In the lab, Sb2Te (P-3m1) shows a highest zone-centre phonon of 162 cm⁻¹ (film, Raman at room temperature).
Task: estimate the rVV10 result for δ-Sb2Te (+1.5% biaxial strain in the (10-10) plane, other dimensions held) (remark: without LO-TO splitting).
Answer: highest phonon wavenumber at q = 0 (without LO–TO splitting) 160 cm^-1

Task: estimate the DFT (PBEsol) result for Mo3N [P-6m2] (remark: without LO-TO splitting).
Answer: highest phonon wavenumber at q = 0 (without LO–TO splitting) 544 cm^-1

Task: estimate the DFT (PBEsol) result for Ca2HfZrSbP3 [Pm] (at 4 GPa) (remark: without LO-TO splitting).
Answer: highest phonon wavenumber at q = 0 (without LO–TO splitting) 342 cm^-1

Task: estimate the rVV10 result for Se5S3 [P1] (at 6 GPa) (remark: without LO-TO splitting).
Answer: highest phonon wavenumber at q = 0 (without LO–TO splitting) 382 cm^-1

Task: estimate the PET-OMat-S (machine-learned potential) result for ordered AlAs0.4P0.6 [R3m] (remark: without LO-TO splitting).
Answer: highest phonon wavenumber at q = 0 (without LO–TO splitting) 449 cm^-1

Q: What does rVV10 give for Ba2CuZn [R3m] (remark: without LO-TO splitting)?
A: The highest phonon wavenumber at q = 0 (without LO–TO splitting) is 137 cm^-1.

Task: estimate the DFT (PBEsol) result for La2Y2O4TeSe [Amm2] (-1% biaxial strain in the (001) plane) (remark: without LO-TO splitting).
Answer: highest phonon wavenumber at q = 0 (without LO–TO splitting) 584 cm^-1

Q: What does DFT (PBEsol) give for K2SnGeBr6 [R3] (remark: without LO-TO splitting)?
A: The highest phonon wavenumber at q = 0 (without LO–TO splitting) is 151 cm^-1.

Q: What does AM05 give for Cu2ZnCl4 [P-42m] (remark: without LO-TO splitting)?
A: The highest phonon wavenumber at q = 0 (without LO–TO splitting) is 279 cm^-1.

Q: What does MACE-MPA-0 (machine-learned potential) give for chalcopyrite MgGeP2 (remark: without LO-TO splitting)?
A: The highest phonon wavenumber at q = 0 (without LO–TO splitting) is 340 cm^-1.

Q: What does PET-OMAD-S (machine-learned potential) give for ordered Ga0.25Al0.75As [Pm] (remark: without LO-TO splitting)?
A: The highest phonon wavenumber at q = 0 (without LO–TO splitting) is 354 cm^-1.

Q: What does r2SCAN meta-GGA give for SrSn4Se5 [Immm] (-3% uniaxial strain along [010], other dimensions held) (remark: without LO-TO splitting)?
A: The highest phonon wavenumber at q = 0 (without LO–TO splitting) is 214 cm^-1.

Task: estimate the DFT (PBEsol) result for Co4ZrTaSi4 [Cmmm] (-1.6% biaxial strain in the (001) plane) (remark: without LO-TO splitting).
Answer: highest phonon wavenumber at q = 0 (without LO–TO splitting) 580 cm^-1

Task: estimate the vdW-DF-cx result for CsMg4PAs2 [P4/mmm] (at 4.5 GPa) (remark: without LO-TO splitting).
Answer: highest phonon wavenumber at q = 0 (without LO–TO splitting) 353 cm^-1

Task: estimate the SG4 result for TiV2C2 [R-3m] (remark: without LO-TO splitting).
Answer: highest phonon wavenumber at q = 0 (without LO–TO splitting) 678 cm^-1

Q: What does GFN1-xTB (tight binding) give for WMoS4 [P-6m2] (remark: doubtful: it relaxed to a cell whose proportions differ from the given one's by over 8%; without LO-TO splitting)?
A: The highest phonon wavenumber at q = 0 (without LO–TO splitting) is 445 cm^-1.

Task: estimate the r2SCAN meta-GGA result for Nb2CuCS2 [P3m1] (remark: without LO-TO splitting).
Answer: highest phonon wavenumber at q = 0 (without LO–TO splitting) 614 cm^-1

Q: What does EAM (force field) give for NiCu2Al [P4/mmm] (remark: without LO-TO splitting)?
A: The highest phonon wavenumber at q = 0 (without LO–TO splitting) is 300 cm^-1.

Q: What does r²SCAN+D3(BJ) give for ZrTi2SSe5 [P3m1] (remark: without LO-TO splitting)?
A: The highest phonon wavenumber at q = 0 (without LO–TO splitting) is 333 cm^-1.

Task: estimate the DFT-LDA result for TaAuAl [P6_3/mmc] (remark: without LO-TO splitting).
Answer: highest phonon wavenumber at q = 0 (without LO–TO splitting) 344 cm^-1

Q: What does PET-OMat-S (machine-learned potential) give for HfPdAgAl [F-43m] (remark: without LO-TO splitting)?
A: The highest phonon wavenumber at q = 0 (without LO–TO splitting) is 213 cm^-1.

Q: What does r2SCAN meta-GGA give for D019 MoCo3 [P63/mmc] (remark: without LO-TO splitting)?
A: The highest phonon wavenumber at q = 0 (without LO–TO splitting) is 294 cm^-1.

Q: What does HSE06 hybrid DFT give for CaSWO6 [P3] (remark: without LO-TO splitting)?
A: The highest phonon wavenumber at q = 0 (without LO–TO splitting) is 1038 cm^-1.

Q: What does r2SCAN meta-GGA give for NaCu2VSe4 [P-42m] (on the lattice of AgCu2VSe4) (remark: without LO-TO splitting)?
A: The highest phonon wavenumber at q = 0 (without LO–TO splitting) is 365 cm^-1.